Computed values

When Pb4SnS3Se2 (space group Imm2) (-3% biaxial strain in the (100) plane) is calculated with SevenNet-l3i5 (machine-learned potential), the mean atomic volume is 27 Å³/atom.
When trigonal HfNb2Mo3N6 (space group P312, No. 149) is calculated with r2SCAN-L, the mean atomic volume is 11 Å³/atom.
We ran r2SCAN on orthorhombic InB4P3As2 (space group Imm2, No. 44) and found that its mean atomic volume is 15 Å³/atom.
We ran B3LYP on InPO4 (space group F-43m) and found that its mean atomic volume is 23 Å³/atom. In experiments on InPO4 (Cmcm), the volume is 11.75 Å³/atom (diffraction).
We ran BEEF-vdW on Mg2Mn3O8 (space group P63mc) and found that its mean atomic volume is 11 Å³/atom.
We ran PET-MAD-S 1.6 (machine-learned potential) on hexagonal ScAl3C3 (space group P63/mmc, No. 194) and found that its mean atomic volume is 12 Å³/atom. In experiments on it, the volume is 11.68 Å³/atom (diffraction).
When rhombohedral Cu2TeI6 (space group R-3, No. 148) is calculated with BEEF-vdW, the mean atomic volume is 41 Å³/atom.
When rhombohedral CdTl4P4S (space group R3m, No. 160) (at p = 1 GPa) is calculated with SevenNet-l3i5 (machine-learned potential), the mean atomic volume is 28 Å³/atom.
We ran PET-MAD-S 1.6 (machine-learned potential) on monoclinic InGaS2Te (space group Cc, No. 9) and found that its mean atomic volume is 29 Å³/atom.
When rhombohedral In2Ga2AsP3 (space group R3m, No. 160) (at p = 0.5 GPa) is calculated with WC, the mean atomic volume is 24 Å³/atom.
When ZnHg3S3Te (space group Pmn21) is calculated with r2SCAN, the mean atomic volume is 26 Å³/atom.
When monoclinic Ag2LuGaSe2Te2 (space group C2, No. 5) is calculated with r2SCAN, the mean atomic volume is 30 Å³/atom.
We ran PET-MAD-S 1.6 (machine-learned potential) on stannite Cu2CdSnS4 (at p = 6 GPa) and found that its mean atomic volume is 20 Å³/atom.
When Rh2Ni3 (space group Immm) (-1.5% biaxial strain in the (100) plane) is calculated with r2SCAN, the mean atomic volume is 12 Å³/atom.
When cubic LuNi4Ge (space group F-43m, No. 216) is calculated with HSE12s, the mean atomic volume is 13 Å³/atom.
When orthorhombic LiAlSi2O6 (space group C222, No. 21) is calculated with HSE06, the mean atomic volume is 13 Å³/atom. When LiAlSi2O6 (C2/c) is measured, the volume is 9.73 Å³/atom (293 K, diffraction).